{"compound": "Ba2Pt6SnGe", "space_group": "C2/m", "method": "r²SCAN", "unit-cell parameter a [Å]": 12.47, "cell parameter along the b axis [Å]": 5.668, "unit-cell parameter c [Å]": 8.535}
{"compound": "hexagonal Cu₅Al", "space_group": "P-62m", "system": "(10-10) surface, 3.8 Å slab", "method": "vdW-DF3-opt2", "remark": "doubtful: it includes the strain energy of another functional's geometry", "surface energy γ [J/m^2]": 1.85}
{"compound": "monoclinic MgCdZn₂Se₄", "space_group": "Cm", "system": "point defect Sb_{Se} (next to 1 Cd, 1 Mg and 2 Zn), site fraction 1/16", "method": "r²SCAN", "net spin magnetic moment per cell [Bohr magnetons]": 1, "largest atomic spin magnetic moment [Bohr magnetons]": 0.281}
{"compound": "cotunnite lead chloride", "system": "(100) surface, 7.7 Å slab", "method": "TPSS", "ionization energy [eV]": 6.65}
{"compound": "tetragonal ScZrTiAl", "space_group": "P4/nmm", "system": "(100) surface, 10.4 Å slab", "method": "r²SCAN", "electron work function [eV]": 3.57}
{"compound": "Ir2Cu3Al5", "space_group": "C2/m", "method": "HSE03", "average volume per atom [Å^3/atom]": 14.5}
{"compound": "orthorhombic Au₆CuAl₂", "space_group": "Fmmm", "system": "(001) surface, 12.4 Å slab", "method": "r²SCAN", "electron work function [eV]": 4.82}
{"compound": "trigonal BaInVF₆", "space_group": "P3m1", "method": "B3LYP", "calculated maximum bandgap in the neighbourhood of the Fermi energy [eV]": 3.471, "calculated HOMO-LUMO gap [eV]": 3.471, "largest atomic spin magnetic moment [Bohr magnetons]": 1.642}
{"compound": "tetragonal CaRuCoSi₂", "space_group": "I-4m2", "system": "(100) surface, 6.0 Å slab", "method": "MS-B86bl", "electron work function [eV]": 4.07}
{"compound": "cubic HfVMn₄", "space_group": "F-43m", "system": "point defect Zr_{Hf}, site fraction 1/4", "method": "TM", "remark": "doubtful", "N(E) within ~0.4 eV of EF [states/eV per atom]": 1.298, "spin polarization near EF [%]": 13.48, "net spin magnetic moment per cell [Bohr magnetons]": 10.99, "largest atomic spin magnetic moment [Bohr magnetons]": 0.887}
{"compound": "tetragonal Ti₅Ru₄Zn", "space_group": "P4/mmm", "method": "GGA-PBEsol", "N(E) within ~0.4 eV of EF [states/eV per atom]": 0.368}
{"compound": "orthorhombic Pd₃Cu₂In", "space_group": "Cmmm", "system": "(010) surface, 18.5 Å slab", "method": "r²SCAN", "electron work function [eV]": 4.51}
{"compound": "cubic BaSrTiNbO₆", "space_group": "F-43m", "system": "point defect Y_{Sr}, site fraction 1/4", "method": "GGA-PBEsol", "remark": "doubtful: the result may have an error that comes from the set-up or the analysis", "mean distance between the dopant and its 12 nearest neighbours [Å]": 2.779}
{"compound": "Ag₃Sn", "system": "thin film exposing the (100) face, ~9 Å thick ({11-20} of the parent hexagonal lattice), outermost Ag replaced by Cu", "method": "N12", "calculated band gap [eV]": 0.00}
{"compound": "cubic Cu₄ZnSn", "space_group": "F-43m", "system": "point defect As_{Sn}, site fraction 1/4", "method": "r²SCAN", "N(E) within ~0.4 eV of EF [states/eV per atom]": 0.231}
{"compound": "tetragonal Sr₂CuGaO₃S", "space_group": "P4/nmm", "method": "HSE", "calculated band gap [eV]": 2.06, "measured": "band gap 2.43 eV (powder, diffuse reflectance)"}
{"compound": "Ta5W", "space_group": "Cmmm", "system": "(010) surface, 20.8 Å film", "method": "r²SCAN", "calculated band gap [eV]": 0.00}
{"compound": "orthorhombic PdCuGaO₄", "space_group": "Imma", "system": "neutral point defect Cu_{Pd}, vs. pure elements, 28 atoms/cell", "method": "GGA-PBEsol", "remark": "doubtful", "defect formation energy [eV]": 0.05}
{"compound": "Mn2Co", "space_group": "I41/amd", "system": "(001) surface, 10.4 Å film", "method": "GGA-PBEsol", "remark": "not the ground state; doubtful: the cells may be in different spin or electronic states, so their differences needn't come from the stated change", "total magnetic moment per atom [μB/atom]": 0.65}
{"compound": "monoclinic Mg₈O₂AsS₅", "space_group": "Cm", "system": "dopants far apart", "method": "AM05", "remark": "doubtful: it includes the strain energy of another functional's geometry", "pair interaction energy E_int (negative values indicate attraction) [eV]": 0.057}
{"compound": "hexagonal Fe₃Pt", "space_group": "P6₃/mmc", "system": "(0001) surface, 10.6 Å slab", "method": "r²SCAN", "surface energy γ [J/m^2]": 2.00}
{"compound": "LiAgC2", "space_group": "P-6m2", "system": "(11-20) surface, 5.6 Å film", "method": "HISS", "E_vac − E_CBM [eV]": 3.56}
{"compound": "hexagonal WMo₂VTe₈", "space_group": "P-6m2", "method": "DFT-LDA", "remark": "doubtful: the moment doesn't fit the electron count, so bands are partly filled on this k-mesh", "largest atomic spin magnetic moment [Bohr magnetons]": 0.853}
{"compound": "tetragonal FeCo₅", "space_group": "P4/mmm", "system": "(101) surface, 14.3 Å slab", "method": "GGA-PBEsol", "surface energy γ [J/m^2]": 2.88}